Computed values

1. NaLaZr2O6 (space group Imm2, no. 44): HSE06 theoretical band gap 5.3 eV
2. Mo2Ni6Ge3 (space group Pmmn, no. 59): GGA-PBE volume 13 Å³ per atom
3. beta-Co: GGA-PBEsol (remark: doubtful) density 9.409 g/cm³ [measured: density 8.72 g/cm³ (beta, fcc, x-ray)]
4. WMo3Se6Te2 (space group P3m1, no. 156), +2% uniaxial strain along [1-100]: HSE06@PBE theoretical smallest direct gap 1.505 eV
5. GaS, freestanding sheet: GGA-PBEsol (remark: without LO-TO splitting) highest zone-center phonon frequency 361 cm⁻¹
6. Li6Hf2O7 (space group C2/c, no. 15), +3% biaxial strain in the (001) plane: GGA-PBE longest distance from Li to its first shell of neighbours 2.321 Å, strain normal to the (001) plane -1.506 %
7. AuNi2 (space group Immm, no. 71): GGA-PBEsol volume 13 Å³ per atom
8. GeSc2Te4 (space group I-4m2, no. 119): LDA (remark: without LO-TO splitting) highest zone-center phonon frequency 223 cm⁻¹
9. Rb2InCuCl6 (space group Fm-3m), -2.4% biaxial strain in the (001) plane: GGA-PBEsol density of states within about 0.2 eV of the Fermi level 0.086 states/eV per atom, energy relative to the unstrained cell 4.869 meV/atom, mean in-plane stress, positive in tension -1.490 GPa
10. argutite (GeO2): GGA-PBE volume 10 Å³ per atom [measured: volume 9.26 Å³/atom (diffraction)]
11. Mo6GaBi (space group Pm-3, no. 200): PET-OMAD-S (machine-learned potential) lowest optical phonon at the zone centre (negative if imaginary) 111.4 cm⁻¹
12. WMo3Si8 (space group C2/m), -1.6% biaxial strain in the (001) plane: SevenNet-l3i5 (machine-learned potential) energy relative to the unstrained cell 7.034 meV/atom, mean in-plane stress, positive in tension -5.303 GPa
13. Ta4C5 (space group I4/m, no. 87), +1% biaxial strain in the (001) plane: GGA-PBE strain normal to the (001) plane -0.440 %
14. CrC (space group Fm-3m, no. 225): GGA-PBE density of states within about 0.2 eV of the Fermi level 1.108 states/eV per atom, mean Fermi velocity 3.051 10⁵ m/s
15. zinc-blende MnN, +2% biaxial strain in the (110) plane: GGA-PBEsol volume 9 Å³ per atom
16. rutile MoO2 (space group P42/mnm, no. 136), at 5 GPa: GGA-PBE density of states within about 0.2 eV of the Fermi level 0.321 states/eV per atom, spin polarisation near the Fermi level 60.05 %, largest spin moment on one atom 1.744 μB
17. MgTiO3 (space group P4mm, no. 99): GW (G0W0@PBE) theoretical band gap 4.5 eV [measured: MgTiO3 (R-3): band gap 3.7 eV (298 K)]
18. Bi2InSb3S9, freestanding sheet: HSE06@PBE (remark: doubtful) ionization potential 6.0 eV
19. RuRhCo8 (space group P3m1, no. 156), -2% uniaxial strain along [11-20]: MACE-MPA-0 (machine-learned potential) volume 12 Å³ per atom
20. Fe4Pt3Pd (space group Cmmm), +1% biaxial strain in the (010) plane: RPBE density of states within about 0.2 eV of the Fermi level 0.665 states/eV per atom, spin polarisation near the Fermi level -46.38 %, largest spin moment on one atom 2.966 μB
21. PdPtGeSi (space group Pm), at 10 GPa: GGA-PBEsol lattice constant a 5.584 Å, lattice constant b 3.507 Å, lattice constant c 5.959 Å, density 11.45 g/cm³, mean distance to the nearest neighbour 2.435 Å, shortest distance from Ge to its first shell of neighbours 2.455 Å
22. La2ScLuO6 (space group P4/mmm, no. 123): MACE-MPA-0 (machine-learned potential) (remark: without LO-TO splitting) highest zone-center phonon frequency 755 cm⁻¹
23. YScAl2N4 (space group Pmm2), -3% biaxial strain in the (001) plane, other dimensions held: SevenNet-l3i5 (machine-learned potential) energy relative to the unstrained cell 29.89 meV/atom, mean in-plane stress, positive in tension -15.54 GPa
24. antiperovskite Sc3AlC (space group Pm-3m): GGA-PBE volume 18 Å³ per atom
25. Ga3P2As (space group P3m1, no. 156): PBEsol+D3(BJ)-ATM theoretical band gap 1.2 eV
26. Sn2FeTaO6 (space group P4/mmm): GGA-PBE (remark: not the ground state) density 7.373 g/cm³, mean distance to the nearest neighbour 2.118 Å, lattice constant a 3.971 Å, lattice constant c 8.145 Å, mean distance from the Sn site to its 12 nearest neighbours 2.844 Å
27. CuAg3Cl4 (space group P-43m, no. 215): optB88-vdW volume 25 Å³ per atom
28. Ni2In-type Rb2S (space group P63/mmc): GGA-PBEsol volume 32 Å³ per atom [measured: Rb2S (Fm-3m): volume 37.31 Å³/atom (diffraction)]
29. Mn2SSe (space group R-3m, no. 166), +1.2% biaxial strain in the (11-20) plane: GGA-PBEsol (remark: not the ground state) density of states within about 0.2 eV of the Fermi level 0.602 states/eV per atom, mean Fermi velocity 4.564 10⁵ m/s, spin polarisation near the Fermi level -17.90 %, largest spin moment on one atom 3.765 μB, energy relative to the unstrained cell 1.697 meV/atom, mean in-plane stress, positive in tension 1.420 GPa
30. cubic PbTiO3: WC formation energy -2.3 eV per atom [measured: PbTiO3 (distorted CaTiO3 type, P4mm): formation enthalpy -286.5 kcal/mol (298 K)]
31. MgZnSe2 (space group Cm): LDA hole mass (harmonic mean over directions) 0.343 m_e
32. Si5P6O25 (space group R-3, no. 148), +2.4% biaxial strain in the (0001) plane: HSE06@PBE theoretical band gap 7.4 eV